Calculated properties

crystal; symmetry; case; method; remark; result; observed
Pb5Se3SnTe3; P3m1, No. 156; -; TASK; doubtful; hole eff. mass (directional harmonic avg.) 0.143 m_0; -
LaO2SSc; P4mm, No. 99; -; PET-OMat-S (machine-learned potential); without LO-TO splitting; top zone-centre optical mode 474 cm^-1; -
ordered Mg0.5Zn0.5O; P-6m2, No. 187; pressurized to 8 GPa; Hartree-Fock; -; calculated min. direct gap 12.87 eV; Mg0.5Zn0.5O (alloy, P63mc): band gap = 4.5 eV (film)
rutile SnO2; P42/mnm; +0.75% biaxial strain in the (100) plane; DFT (r2SCAN); without LO-TO splitting; top zone-centre optical mode 758 cm^-1; unstrained SnO2 (rutile, P42/mnm): highest zone-centre phonon = 782 cm⁻¹ (single crystal, B2g, Raman active)